Formula	Space group	System	Functional	Result	measured
TaNi5	P-62m	-3% uniaxial strain along [0001]	DFT (r2SCAN)	unit-cell edge length a 4.471 Å; unit-cell edge length c 3.936 Å; crystallographic density D_x 11.56 g/cm3; nearest-neighbor distance averaged over all atoms 2.453 Å; shortest Ni nearest-neighbour distance 2.434 Å; distance from Ni to its farthest first-shell neighbor 2.795 Å	-
K2RbYI6	R3	-	DFT (PBEsol)	unit-cell edge length a 8.610 Å; unit-cell edge length c 22.22 Å; crystallographic density D_x 3.540 g/cm3; nearest-neighbor distance averaged over all atoms 3.156 Å	-
TaAu5	C2/m	-	DFT (r2SCAN)	unit-cell edge length a 12.31 Å; lattice parameter b 2.875 Å; unit-cell edge length c 6.180 Å; crystallographic density D_x 18.31 g/cm3; nearest-neighbor distance averaged over all atoms 2.842 Å; lattice angle β of the conventional cell 104.9 deg	-
NaH2I	P2_1/m	-	r2SCAN+D3(BJ)	unit-cell edge length a 4.431 Å; lattice parameter b 4.460 Å; crystallographic density D_x 2.698 g/cm3; nearest-neighbor distance averaged over all atoms 1.808 Å; lattice angle β of the conventional cell 91.66 deg	-
Cd4Hg3S6Se	R3m	at 2 GPa	DFT (r2SCAN)	unit-cell edge length a 4.153 Å; unit-cell edge length c 71.17 Å; crystallographic density D_x 6.198 g/cm3; nearest-neighbor distance averaged over all atoms 2.533 Å; shortest Cd nearest-neighbour distance 2.521 Å; distance from Cd to its farthest first-shell neighbor 2.530 Å	-
SnPb3C2Ge2	Pmm2	-0.8% biaxial strain in the (001) plane	DFT (r2SCAN)	unit-cell edge length a 3.862 Å; lattice parameter b 4.106 Å; unit-cell edge length c 12.12 Å; crystallographic density D_x 7.857 g/cm3; nearest-neighbor distance averaged over all atoms 2.414 Å; shortest Sn nearest-neighbour distance 2.266 Å	-
RuN2 (ruthenium dinitride)	Pnnm	+1.5% uniaxial strain along [001]	DFT (r2SCAN)	unit-cell edge length a 4.045 Å; lattice parameter b 4.885 Å; unit-cell edge length c 2.751 Å; crystallographic density D_x 7.887 g/cm3; nearest-neighbor distance averaged over all atoms 1.573 Å; shortest N nearest-neighbour distance 1.330 Å	RuN2 (Pnnm): a = 4.073, b = 4.888, c = 2.707 Å (on the paper's own axes)
Y2Sc2AlN5	R3m	+2% uniaxial strain along [1-100]	hybrid DFT (HSE06)	unit-cell edge length a 3.283 Å; unit-cell edge length c 39.34 Å; crystallographic density D_x 5.018 g/cm3; nearest-neighbor distance averaged over all atoms 2.257 Å; shortest Sc nearest-neighbour distance 2.254 Å; distance from Sc to its farthest first-shell neighbor 2.322 Å	-
Cs2AgCl7	I4/mmm	+0.8% uniaxial strain along [001]	DFT (r2SCAN)	unit-cell edge length a 7.691 Å; unit-cell edge length c 10.63 Å; crystallographic density D_x 3.285 g/cm3; nearest-neighbor distance averaged over all atoms 2.616 Å; shortest Cl nearest-neighbour distance 2.295 Å; distance from Cl to its farthest first-shell neighbor 2.326 Å	-
SrMgSb	I4/mmm	at 4 GPa	DFT (r2SCAN)	unit-cell edge length a 4.489 Å; unit-cell edge length c 16.29 Å; crystallographic density D_x 4.728 g/cm3; nearest-neighbor distance averaged over all atoms 3.108 Å; shortest Sb nearest-neighbour distance 3.036 Å; distance from Sb to its farthest first-shell neighbor 3.348 Å	-
Rb2LaBiS4	P2/m	-	DFT (r2SCAN)	unit-cell edge length a 7.336 Å; lattice parameter b 4.244 Å; unit-cell edge length c 8.055 Å; crystallographic density D_x 4.497 g/cm3; nearest-neighbor distance averaged over all atoms 2.996 Å; lattice angle β of the conventional cell 107.7 deg	-
ordered Sc0.5Al0.5N	P3m1	-0.75% uniaxial strain along [11-20]	DFT (r2SCAN)	unit-cell edge length a 3.321 Å; unit-cell edge length c 5.203 Å; crystallographic density D_x 3.356 g/cm3; nearest-neighbor distance averaged over all atoms 1.937 Å; shortest Sc nearest-neighbour distance 2.024 Å; distance from Sc to its farthest first-shell neighbor 2.162 Å	-